DFT results

## rock-salt sodium hydride(0 0 1) surface, 7.2 Å film
GGA-PBE results
electron affinity (EA): 1.0 eV

## vacancy-ordered double perovskite Rb2TeCl6 (space group Fm-3m), (111) surface, 18.3 Å film
LAK results
electron affinity (EA): 3.4 eV

## monoclinic ordered Hf0.5Ti0.5O2(0 1 0) surface (space group Pc), 4.9 Å film
r²SCAN results
electron affinity (EA): 4.2 eV

## 2H-tungsten telluride, isolated sheet, 2 layers
DFT-LDA results
electron affinity (EA): 3.9 eV

## wurtzite gallium(III) nitride(10-10) surface (space group P6_3mc), 5.5 Å film
GGA-PBE results
electron affinity (EA): 3.7 eV
experiment: electron affinity = 4.06 eV ((10-10) face, scanning tunnelling spectroscopy in vacuum)

## Tl3AsSe3 (space group R3m), (11-20) surface, 9.7 Å film
HSE06@PBE results
electron affinity (EA): 3.4 eV

## hexagonal bismuth telluride chloride (space group P6_3mc), isolated sheet, 1 layer
RPBE+D3 results
remark: doubtful
electron affinity (EA): 4.9 eV

## Al1 O6 Sc1 Y2, (11-20)-oriented film, about 8 Å thick, with S for the outermost O
WC results
electron affinity (EA): 4.1 eV

## CdI2-type hafnium diselenide, isolated sheet, 2 layers
PBE+D3(BJ) results
electron affinity (EA): 5.0 eV

## Hg2SSe (space group P3m1), (11-20) surface, 4.3 Å film
GGA-PBE results
electron affinity (EA): 3.8 eV

## monoclinic C3 Ca1 Cd2 N6(0 1 0) surface (space group C2/m), 16.0 Å film
SCAN results
electron affinity (EA): 2.6 eV

## orthorhombic calcium magnesium silicide(0 1 0) surface (space group Pnma), 8.8 Å film
HSE results
electron affinity (EA): 2.8 eV

## cubic strontium fluoride(1 1 1) surface (space group Fm-3m), 16.6 Å film
PBE+D4 results
electron affinity (EA): 1.2 eV

## Mg3P2 (space group Pn-3m), (111) surface, 3.5 Å film
revPBE+D3 results
electron affinity (EA): 2.5 eV

## orthorhombic ordered Ga0.5Al0.5As(1 0 0) surface (space group Pmn2_1), 6.0 Å film
HSE06@PBE results
electron affinity (EA): 4.7 eV

## tetragonal ordered Sc0.6In0.2Al0.2N(1 1 0) surface (space group I4mm), 4.5 Å film
GGA-PBEsol results
electron affinity (EA): 3.1 eV